compound  symmetry  system  theory  remark  result  experiment
trigonal ScInAlN3(11-20)  P3m1  7.8 Å thick film  PBEsol  -  mean nearest-neighbor separation 2.071 Å; slab thickness between the outermost nuclei 6.521 Å; minimum distance between any two atoms 1.903 Å  -
hexagonal TaW2N3  P-6m2  neutral Ta vacancy, 24-atom supercell  PBE  -  average DOS within approximately ±0.4 eV of the Fermi level 0.316 states/eV per atom  -
rock-salt strontium monosulfide  -  N atom occupying a S lattice site, sublattice concentration 1/27  PBEsol  -  total spin magnetic moment of the cell 1 μB; highest spin magnetic moment among all atomic sites 0.768 μB  -
In3GaN4  Cm  (010) surface, 8.7 Å film  PBEsol+D3(BJ)  -  VBM depth below vacuum 5.32 eV  -
fcc elemental magnesium  -  neutral N in an interstitial position, 27-atom cell, μ_i = μ_i(pure element)  PBEsol  -  ΔE_f -1.32 eV  -
rhombohedral InAlN2(11-20)  R3m  6.6 Å thick film  PBEsol  -  EA 4.33 eV  -
monoclinic Hf6C5  C2/m  neutral H in an interstitial position, C-rich case, periodic cell with 33 atoms  r2SCAN+SOC  doubtful: it includes the strain energy of another functional's geometry  ΔE_f -0.69 eV  -
trigonal SnGeSi4(11-20)  P3m1  4.0 Å thick hydrogen-passivated film  SCAN  doubtful: it includes the strain energy of another functional's geometry  surface formation energy with respect to the bulk and H2 molecules 0.144 J m⁻²  -
monoclinic TeSe  C2  -  PET-MAD-S 1.6+D3(BJ) (machine-learned potential)  -  cell volume per atom 30.6 A^3/atom  -
anatase HfO2  I41/amd  (001) surface, 5.2 Å film  HSE06@PBE  -  EA 1.71 eV  HfO2 (phase not stated): electron affinity 2.7 eV
monoclinic CoIrCl6  C2  isolated sheet, 1L  HSE06  -  EA 4.84 eV  -
half-Heusler yttrium platinum antimonide  -  Hf atom occupying an Y lattice site, sublattice concentration 1/8  MACE-MPA-0+D3(BJ) (machine-learned potential)  -  substitution energy 0.67 eV  -
η2-AlCu  -  -  PBEsol  -  cell volume per atom 13.6 A^3/atom  volume 14.03 Å³/atom (diffraction)
rock-salt PbSe  Fm-3m  (110) surface, 13.2 Å film  r2SCAN+rVV10  -  surface energy per unit area 0.50 J m⁻²  -
wurtzite cadmium monosulfide  -  neutral Cd vacancy, 36-atom supercell  PBE+D3(BJ)  doubtful: the moment doesn't fit the electron count, so bands are partly filled on this k-mesh  total spin magnetic moment of the cell 1.25 μB; highest spin magnetic moment among all atomic sites 0.247 μB  -
orthorhombic HfWO4(010)  Cmmm  7.0 Å thick film  PET-OMAD-S (machine-learned potential)  -  surface energy per unit area 1.04 J m⁻²  -
L12 TiZn3(111)  -  4.5 Å thick film  PBE  -  E_vac − E_F 4.36 eV  -
rhombohedral GeSb2S4  R3m  I atom occupying a S lattice site (site 2 of 4), sublattice concentration 1/16  rev-vdW-DF2  -  substitution energy 0.51 eV  -
hexagonal CoAg(11-20)  P-6m2  6.8 Å thick film  PBE  doubtful  average DOS within approximately ±0.2 eV of the Fermi level 1.103 states/eV per atom  -
ZnCdS2  Cm  -  PET-OMat-S (machine-learned potential)  -  formation energy from the elements -0.72 eV per atom  -
rhombohedral Ca2N (calcium subnitride)  R-3m  -  WC  -  average DOS within approximately ±0.2 eV of the Fermi level 0.277 states/eV per atom; average Fermi velocity 4.998 10⁵ m/s  -
monoclinic NbMnGe4(100)  C2/m  12.6 Å thick film  PBE  -  E_vac − E_F 4.48 eV  -
γ-gallium monoselenide  R3m  -  MACE-MPA-0+D3(BJ) (machine-learned potential)  -  formation energy from the elements -0.60 eV per atom  GaSe (phase not stated): formation enthalpy -161.2 kJ/mol
tetragonal Al5P2As3  I-4m2  -  SCAN  -  orientationally averaged effective hole mass (harmonic average) 0.300 m_0  -
GeS2  P3221  (10-10) surface, 11.5 Å film  LDA  -  VBM depth below vacuum 6.31 eV  -
rhombohedral CsLaNF  R3m  -  PBE  -  cell volume per atom 23.1 A^3/atom  -
Na3LiNb4O12  R3  -  SevenNet-l3i5 (machine-learned potential)  -  Voigt–Reuss–Hill shear modulus 26.16 GPa; isotropic Young's modulus in the Voigt–Reuss–Hill (VRH) scheme 71.40 GPa; highest phonon frequency at q = 0 for the cell used in the calculation 873.4 cm^-1; alloy formation enthalpy from the R3c parent compounds LiNbO3 and NaNbO3 10.15 meV atom⁻¹; polycrystalline Poisson's ratio ν (Hill average) 0.365; longitudinal sound velocity v_l (polycrystalline) 5.343 km/s  -
tetragonal IrO2 (iridium(IV) oxide)  P42/mnm  (100)-oriented surface, 6.8 Å thick film  PBE  -  mean nearest-neighbor separation 1.960 Å; slab thickness between the outermost nuclei 6.560 Å; minimum distance between any two atoms 1.956 Å  -
rhombohedral Al2SeS  R3m  isolated sheet, 2 layers thick  PBE+D3(BJ)  doubtful  EA 4.03 eV  -
rhombohedral NaYS2 (sodium yttrium sulfide)  R-3m  (11-20)-oriented surface, 4.0 Å thick film  BLYP  -  EA 2.02 eV  -
BaSnS2  -  thin (010)-oriented layer, thickness ~12 Å, Sr replacing the outermost Ba atoms  PBEsol  -  EA 2.41 eV  -
monoclinic MgCd5SSe2Te3  Cm  -  PBE  -  cell volume per atom 31.9 A^3/atom  -